Computed values

- KTbPdO3 (C2/m): hybrid DFT (HSE06) average volume per atom 14.9 Å3/atom
- Mo₇Ti (P4/mmm): DFT (r2SCAN) rigidity modulus 108 GPa, elastic modulus (E) 284 GPa
- orthorhombic FeTe₂: Boltzmann equation in r2SCAN proportion of κL due to wave-like phonon tunnelling at 300 K (Boltzmann equation, r2SCAN) 0.34 %, anisotropy factor κ_lat(max)/κ_lat(min) at T = 300 K from the BTE with the r2SCAN meta-GGA 1.11, smallest principal value of the lattice thermal conductivity tensor at 300 K from the Boltzmann transport equation with r²SCAN 17.51 W/m·K, average phonon linewidth-to-frequency ratio at 300 K from the Boltzmann transport equation with r2SCAN 0.43 %, average lattice thermal conductivity at 300 K (r2SCAN) 18.4 W/m·K; vs lab value: thermal conductivity = 3.36 W/(m K) (polycrystal, 300 K, measured total)
- Co₃GeTa₂ (P6₃/mmc): DFT (r2SCAN) √⟨v_F²⟩ 1.56 10⁵ m/s, plasma energy along the a direction 2.20 eV, b-axis plasma energy ħω_p 2.20 eV, c-axis plasma frequency 1.99 eV
- Sr4Ga2O7 (P21/c): hybrid DFT (HSE06) calculated minimum direct band gap 4.79 eV
- ScZrSn (P63/mmc): DFT (r2SCAN) calculated VBM–CBM gap 0.00 eV
- As₃La₄S (Cmmm): r2SCAN+rVV10 average volume per atom 28.4 Å3/atom
- BaP2 (P21/c), (11-1) surface: r2SCAN+rVV10 specific surface energy 0.73 J m-2
- wurtz-stannite CdGeLi₂S₄: DFT (r2SCAN) ε_elec from r2SCAN 4.58
- In6TeO12 (R-3): Meep, on r2SCAN with the gap of HSE06 ER of the wire-grid polarizer (WGP) at 248 nm 6.7 dB, WGP transmittance at 248 nm 76 %
- Hf3SnO8 (P-1): DFT (r2SCAN) mass density 9.29 g/cm^3, ΔE vs. competing phases 39 meV per atom, E_coh 7.04 eV per atom
- GdFeO3-type O₃RuSr: DFT (r2SCAN) largest local moment 1.13 Bohr magnetons, magnetic polarization J 0.38 T, modulus of the electron spin polarization P(EF) 100 %, energy of the lowest non-ferromagnetic order relative to the ferromagnetic state 81 meV per magnetic atom; vs lab value: ordered moment = 1.4 μB (for Ru, neutron powder diffraction), saturation magnetisation = 0.201 T (orthorhombic perovskite, low-temperature value)
- Ag₂CdS₃SeSi (Cm): hybrid DFT (HSE06) calculated VBM–CBM gap 1.86 eV
- GeNbSc (I4/mmm): DFT (r2SCAN) average volume per atom 18.9 Å3/atom
- LaMo₂O₆ (P2₁): r2SCAN+U largest local moment 1.05 Bohr magnetons, magnetic polarization J 0.00 T, energy of the lowest non-ferromagnetic order relative to the ferromagnetic state -3 meV per magnetic atom
- CaCd₇Te₈ (F4̄3m): r2SCAN+rVV10 net magnetization 0.00 Bohr magnetons per atom